First-principles data

With PBE, we obtain for the (010) surface of Ba2BiTaO6 in C2/m (9.1 Å film) a calculated energy band gap of 1.02 eV. In the lab, Ba2BiTaO6 (R-3) shows a band gap of 3.2 eV (film, 40 nm, optical absorption).
With HSEsol, we obtain for the (100) La2Co2O3Se2 surface in I4/mmm, No. 139 (4.0-Å-thick slab) (remark: not the ground state) a calculated energy band gap of 0.00 eV. Experiment gives bulk La2Co2O3Se2 (I4/mmm) an optical gap of 1.4 eV (powder, absorption onset).